2H-Si0.5Ge0.5, ε_[11-20] = -2.4%, uniaxial
functional: DFT-LDA
remark: without LO-TO splitting
highest phonon wavenumber at q = 0 (without LO–TO splitting): 422 cm-1
experiment: Si0.5Ge0.5 (diamond-type random alloy, Fd-3m): highest zone-centre phonon 490 cm⁻¹ (film, 300 K, Raman scattering)

Mg5ZnO6 in P4/mmm, tetragonal
functional: GGA-PBEsol
average volume per atom: 9.4 Å³/atom

Li2SnWO6 in P4/m, tetragonal
functional: LAK
remark: doubtful: it includes the strain energy of another functional's geometry
formation enthalpy: -2.17 eV/atom

WMo3S6Se2 in Pm, +1% uniaxial strain along [010]
functional: PBE0@PBE
calculated lowest direct band-gap energy E_dir: 2.579 eV

MoCrB4 in P6/mmm, +2.25% uniaxial strain along [1-100]
functional: SevenNet-l3i5 (machine-learned potential)
average volume per atom: 8.3 Å³/atom

LaYO3 in P3m1, trigonal, biaxially strained by -1.5% in the (10-10) plane
functional: r2SCAN meta-GGA
softest optical mode frequency at q = 0 (negative if unstable): 121.4 cm-1

TiAs in Fm-3m
functional: DFT-LDA
elastic stiffness c44: 44.74 GPa

ordered AlP0.2As0.8 in I-4, tetragonal
functional: PET-OMat-S+D3(BJ) (machine-learned potential)
average volume per atom: 22.2 Å³/atom